First-principles data

As measured, bulk GaAs (zincblende, F-43m) has a band gap of 1.43 eV. GLLB-SC gives wurtzite gallium arsenide(112̄0) (8.0 Å thick) a theoretical bandgap energy of 2.4 eV.
When AlGaO3 (alloy, R-3c) is measured, the band gap is 6.45 eV (film, XPS energy-loss onset). MS2 predicts that a 2D form of AlGaO₃ (R3m) (3L) has a theoretical bandgap energy of 0.0 eV.
When AlAs (zincblende, F-43m) is measured, the band gap is 2.15 eV (300 K, indirect, excitonic gap, photoluminescence). DFT (PBE) gives wurtzite aluminum arsenide (P6₃mc) a theoretical bandgap energy of 1.7 eV.
DFT (PBEsol) predicts that a (101) thin film of GaMn (around 9 Å thick, {111} surface in the parent cubic setting) has a theoretical bandgap energy of 0.0 eV.
DFT (PBE) gives Mg₃SiGe₂N₆ (P31m) a theoretical bandgap energy of 0.2 eV.
Measurements on bulk AlP (F-43m) find a band gap of 2.45 eV (300 K). r2SCAN meta-GGA gives zinc-blende aluminum phosphide(110) (11.7 Å thick) a theoretical bandgap energy of 1.6 eV.
Measurements on bulk HfO2 (phase not stated) find a band gap of 5.68 eV (approximate value). HSE06@PBE predicts that rutile hafnia(001) (4.8 Å thick) has a theoretical bandgap energy of 4.1 eV.
In the lab, Ta2O5 (phase not stated) shows a band gap of 4.0 eV (approximate). HSE06@PBE gives Ta₂O₅ (tantala) (Cmmm) a theoretical bandgap energy of 4.0 eV.
In experiments on As4S3Se3 (amorphous), the optical gap is 2.0 eV. PBEsol+D3(BJ) predicts that As4S3Se3 (Cm) has a theoretical bandgap energy of 0.7 eV.
DFT (PBEsol) gives Al₂Ga₂P₃Cl₃(100) (C2) (5.1 Å thick) a theoretical bandgap energy of 1.2 eV.
optB88-vdW predicts that a 2D form of SnSb₂S₂Te₂ (R3m) (1-layer slab) has a theoretical bandgap energy of 0.4 eV.
DFT (PBE) predicts that Ga₂InAlP₄ (I4̄2m) has a theoretical bandgap energy of 1.4 eV.
r2SCAN meta-GGA predicts that Ni₂AsBi(112̄0) (P6̄m2) (7.6 Å thick) has a theoretical bandgap energy of 0.0 eV.
DFT (PBE) gives zinc-blende gallium bismuthide(110) (F4̄3m) (9.1 Å thick) (remark: doubtful: the gap is so narrow that the bands may be crossed or inverted) a theoretical bandgap energy of 0.1 eV.
HSE03 predicts that Al2InGa5As8 (Cm) has a theoretical bandgap energy of 1.3 eV.
Experiment gives AlPO4 (phase not stated) an optical gap of 8.1 eV. DFT (PBE) predicts that cristobalite-type aluminium phosphate (I4̄) has a theoretical bandgap energy of 5.7 eV.
PW91 gives PtPdTe₂(112̄0) (R3m) (6.0 Å thick) a theoretical bandgap energy of 0.0 eV.
Measurements on bulk ZrSiO4 (phase not stated) find a band gap of 6.5 eV (approximate). HSE06@PBE predicts that the (001) surface of reidite (ZrSiO4) (I41/a) (10.5 Å film) has a theoretical bandgap energy of 6.2 eV.
DFT (PBEsol) gives delafossite copper indium oxide(112̄0) (R3̄m) (5.0 Å thick) a theoretical bandgap energy of 0.4 eV.
DFT (PBE) predicts that RhRuO₄(001) (P2₁/c) (7.7 Å thick) has a theoretical bandgap energy of 0.0 eV.
r2SCAN meta-GGA gives Ga₂BSbAs₂(112̄0) (P3m1) (7.8 Å thick) a theoretical bandgap energy of 0.9 eV.
r2SCAN meta-GGA predicts that the (110) surface of Pb2TeS (P4/mmm) (12.6 Å film) has a theoretical bandgap energy of 0.8 eV.
In the lab, bulk BP (phase not stated) shows a band gap of 2.1 eV (approximate value). HSE06 hybrid DFT predicts that a 2D form of BP (boron phosphide) (P6₃/mmc) (1-layer slab) has a theoretical bandgap energy of 1.4 eV.
r2SCAN meta-GGA predicts that Sn₆Ge₈Si₃C₃ (Pm) has a theoretical bandgap energy of 0.0 eV.
HSE06 hybrid DFT gives a 2D form of Sn₂GeSe₆ (C2/m) (2L) (remark: doubtful: the step to a band edge, which was taken from another method's bands, may not hold here) a theoretical bandgap energy of 0.9 eV.
HSE06@PBE predicts that Ruddlesden-Popper barium orthostannate(001) (I4/mmm) (13.2 Å thick) has a theoretical bandgap energy of 4.1 eV.
Measurements on bulk PtBi (B8_1, P63/mmc) find a band gap of 0 eV (a metal, no gap). DFT (PBEsol) gives NiAs-type platinum monobismuthide(112̄0) (4.4 Å thick) a theoretical bandgap energy of 0.0 eV.
WC predicts that Ca3AgAu2PSb2 (Pm) has a theoretical bandgap energy of 0.0 eV.
As measured, LiNbO3 (R3c) has a band gap of 4.19 eV (ultraviolet reflectivity). PW91 gives trigonal lithium niobate a theoretical bandgap energy of 3.3 eV.
optB88-vdW predicts that MoTiWS₆ (Cm) (remark: doubtful: the gap is so narrow that the bands may be crossed or inverted) has a theoretical bandgap energy of 0.1 eV.
AM05 gives TaNbC₂ (P4/mmm) a theoretical bandgap energy of 0.0 eV.
GLLB-SC predicts that SnSiO₄ (P4̄2₁m) has a theoretical bandgap energy of 3.9 eV.